DFT results

An arsenic dopant on a selenium site in a sheet of BiSeBr (1-in-12 replacement) was studied in HSE06 (remark: doubtful), where its E$_{vac}$ − E$_{CBM}$ equals 5.76 eV.
The neutral strontium vacancy (site 1 of 2) in SnFe$_2$Sr$_3$O$_9$ in P$\bar{3}$ (simulation box of 45 atoms) was studied in PBEsol, where its electronic density of states near the Fermi level (within about 0.4 eV) equals 0.271 states/eV per atom, its spin polarization near the Fermi level equals -13.78 %, its net μ$_{spin}$ per cell equals 20.75 Bohr magnetons and its largest local magnetic moment (spin contribution) equals 2.663 Bohr magnetons.
Within r2SCAN, BaCoNiP2 in I-4m2 is found to have a calculated electronic band gap of 0.00 eV.
ordered Cd$_{0.6}$Zn$_{0.4}$Se$_{0.2}$Te$_{0.8}$ in Cm was studied in Stillinger-Weber (force field), where its volume equals 30.4 Å3/atom.
Within MACE-MPA-0 (machine-learned potential), ordered Sr$_{0.5}$Ca$_{0.5}$Mg$_4$Ge$_3$ in I4/mmm is found to have a volume of 22.6 Å3/atom.
Within MS-B86bl, Au3Al2 in Pnma (remark: doubtful) is found to have an electronic density of states near the Fermi level (within about 0.4 eV) of 0.220 states/eV per atom.
A (001) slab of Ir$_4$Mn in I4/m (3.8 Å thin film) was studied in BLYP (remark: not the ground state; doubtful), where its net magnetization equals 0.73 Bohr magnetons per atom.
Within MS-B86bl, a (11$\bar{2}$0) slab of InAuPd in R$\bar{3}$m (8.8 Å thin film) is found to have a WF of 4.27 eV.
Sr5Nb4O15 in P-3m1 was studied in r2SCAN, where its calculated electronic band gap equals 3.11 eV. Measurements on Sr5Nb4O15 (P-3c1) find an optical gap of 4.04 eV (at an unstated temperature, from the onset of diffuse reflectance, on a powder).
Within r2SCAN, a (110) slab of PdPt$_4$Fe$_5$ in P2/m (4.6 Å thin film) is found to have a net magnetization of 1.82 Bohr magnetons per atom.
A potassium dopant on a lithium site (6-fold site) in CrLi$_2$Cl$_4$ in C2/c (1-in-8 replacement) was studied in ωB97X (remark: not the ground state; doubtful), where its calculated largest energy gap near the Fermi level equals 8.887 eV.
Within r2SCAN, beta-YbLaS$_3$ (remark: doubtful: two programs disagree under PBEsol) is found to have a lattice parameter along the a axis of 3.924 Å, a unit cell dimension b of 12.65 Å, a ⟨d$_{NN}$⟩ of 2.696 Å and an average nearest-neighbor distance around S (CN = 2) of 2.675 Å. As measured, it has a = 3.924, b = 12.632, c = 9.514 Å (diffraction, on the paper's own axes).